Benchmark for Mo4Fe2C (Fd-3m)

Lattice constant a
- calculated, GGA-PBE: 11.32 Å
- measured: 11.26 Å